First-principles data

We ran PBEsol on GaAlLi2Se4 (space group #82) and found that its hole mass (harmonic mean over directions) is 0.490 m_e, its shear modulus (Hill average) is 16.89 GPa, its Young's modulus (Hill average) is 44.28 GPa, its elastic constant C11 is 54.74 GPa and its elastic constant C12 is 25.78 GPa.
We ran MACE-MPA-0 (machine-learned potential) on RuCaO4 (space group #141) (-3% biaxial strain in the (001) plane, other dimensions held) and found that its energy relative to the unstrained cell is 15.43 meV/atom and its mean in-plane stress, positive in tension is -5.958 GPa.
We ran PBEsol on Pd4PtCo4 (space group #139) (on the lattice of Co4PtNi4) and found that its mean distance to the nearest neighbour is 2.369 Å and its mean distance from the Pd site to its 12 nearest neighbours is 2.512 Å.
When C6Cl2N4S2 (space group P21/c) (at 6 GPa) is calculated with rVV10, the volume is 12.6 Å³/atom. Measurements on C6Cl2N4S2 (P21/c) at ambient pressure find a volume of 15.53 Å³/atom (293 K, diffraction).
When andalusite (Al2SiO5) (at 16 GPa) is calculated with LAK, the median energy of the optical transitions is 15.13 eV.
We ran LDA on In3Se4 (space group R-3m) (at 3 GPa) and found that its density of states within about 0.2 eV of the Fermi level is 0.161 states/eV per atom.
We ran PBEsol+U on Cd2SeO (space group #115) and found that its bulk modulus is 69 GPa.
We ran r²SCAN+rVV10 on PbAs (space group #12) (-1.5% uniaxial strain along [001]) and found that its lattice constant a is 16.60 Å, its lattice constant b is 4.318 Å, its lattice constant c is 10.07 Å, its density is 7.869 g/cm³, its mean distance to the nearest neighbour is 2.617 Å and its shortest distance from As to its first shell of neighbours is 2.427 Å.
When Al3Ag4MgCa2 (space group #115) is calculated with MACE-MPA-0 (machine-learned potential), the lowest optical phonon at the zone centre (negative if imaginary) is 49.01 cm⁻¹.
We ran r²SCAN on AlGa2B2N5 (space group #160) (at 3 GPa) and found that its lattice constant a is 2.931 Å, its lattice constant c is 35.97 Å, its density is 4.804 g/cm³, its mean distance to the nearest neighbour is 1.692 Å, its shortest distance from N to its first shell of neighbours is 1.496 Å and its longest distance from N to its first shell of neighbours is 1.925 Å.
We ran MACE-MPA-0 (machine-learned potential) on Cu4SmLaMg2 (space group #187) (+0.5% uniaxial strain along [0001]) and found that its energy relative to the unstrained cell is 0.062 meV/atom and its uniaxial stress, positive in tension is 0.189 GPa.
We ran HLE16 on C4H9NO4S (space group Pc) and found that its calculated band gap is 4.50 eV.